Simulation summary

Experiment gives CaO (Fm-3m) a mean surface energy of 1.31 J/m² (296 K, total surface energy, heat of solution). r2SCAN meta-GGA predicts that the calcium oxide (10-10) surface in P63/mmc has a surface energy γ of 1.07 J/m^2.

r²SCAN+rVV10 gives Li12Cu10Te11 in C2 a compression modulus of 55 GPa.

DFT (PBEsol) predicts that Ti4GeN3 in R-3m has a density of 5.79 g/cc, an energy relative to the most stable decomposition products of 39 meV per atom and an electronic density of states at the Fermi level N(EF) of 0.55 per eV per atom.

r2SCAN meta-GGA predicts that potassium aluminate in Pna21 has a theoretical minimum direct band gap of 4.71 eV.

r²SCAN+rVV10 predicts that Rb3Mg2Cl7 in I4/mmm has a shear elastic modulus of 14 GPa and a Young's modulus of elasticity of 36 GPa.

r2SCAN meta-GGA gives the Rb4MgW2O6F6 (0001) surface in R-3m an E_vac − E_VBM of 6.31 eV.

r2SCAN meta-GGA gives CaLaAl in P63/mmc a formation enthalpy of -0.33 eV/atom.

r²SCAN+rVV10 predicts that SiPSe in C2 has a density of 3.22 g/cc, an energy relative to the most stable decomposition products of 24 meV per atom and a crystal binding energy relative to isolated atoms of 4.00 eV/atom.

When MnFe4Si3 (alloy, P63/mcm) is measured, the saturation moment per atom is 0.9523 μB (20 K, vibrating-sample magnetometry). r2SCAN meta-GGA gives MnFe4Si3 in Cmcm a total magnetic moment per atom of 0.00 μB/atom.

r2SCAN meta-GGA predicts that the Sm2HfN3 (131) surface in C2/c (remark: on (131), with the saddle 0.49 eV below the gas) has a r2SCAN NH3(g) dissociative chemisorption barrier of 0.00 eV.

r2SCAN meta-GGA predicts that InGa2AlO6 in Pbcn has a shear elastic modulus of 73 GPa and a Young's modulus of elasticity of 191 GPa.

r2SCAN meta-GGA gives LiHfRh4Ga2 in P4/mmm a compression modulus of 184 GPa.

As measured, SnO2 (rutile, P42/mnm) has a band gap of 3.7 eV. HSE06 hybrid DFT predicts that fluorite-type tin dioxide in Fm-3m has a theoretical energy gap of 1.82 eV.

derived from HSE06, and from the study of doping limits (r²SCAN, against HSE06's band edges) gives LiZn6Al17Te32 in P2 a Fermi energy range ΔEF between the two doping limits of 0.66 eV.

r2SCAN meta-GGA gives KSr2Ti3ON5 in P4/nmm a density of 4.21 g/cc, an energy relative to the most stable decomposition products of -30 meV per atom and a crystal binding energy relative to isolated atoms of 5.55 eV/atom.

In the lab, GaTe (layered, C2/m) shows a band gap of 1.66 eV (300 K). HSE06 hybrid DFT predicts that gallium telluride in P-3m1 has a theoretical energy gap of 1.29 eV.

r2SCAN meta-GGA predicts that the Ni3IrSe8 (10-11) surface in R-3 has a work function Φ of 5.31 eV.

G0W0 from r²SCAN (with r²SCAN's spin-orbit coupling added) gives NaTaSe2 in P-6m2 a theoretical direct QP gap (G₀W₀+SOC) of 1.57 eV and a theoretical direct QP gap minus fundamental QP gap (G_0W_0, SOC included) of 0.80 eV.

r2SCAN meta-GGA gives TiTaS in Pmm2 a mean atomic volume of 16.1 Å³ per atom.

HSE06 hybrid DFT gives La6WO12 in R-3 a theoretical minimum direct band gap of 4.62 eV.

r2SCAN meta-GGA gives Na2BiSbO6 in R3 a density of 5.76 g/cc, an energy relative to the most stable decomposition products of 3 meV per atom and a crystal binding energy relative to isolated atoms of 3.93 eV/atom.

r²SCAN+rVV10 predicts that RbScTe2 in R-3m has a density of 4.74 g/cc, an energy relative to the most stable decomposition products of -56 meV per atom and a crystal binding energy relative to isolated atoms of 3.97 eV/atom.

r2SCAN meta-GGA predicts that Nb3Cu2Bi2 in P4/mmm has a total magnetic moment per atom of 0.00 μB/atom.

r2SCAN meta-GGA predicts that Li4Mg7Co2Ni12Cu4Bi16 in R-3m has a total magnetic moment per atom of 0.00 μB/atom.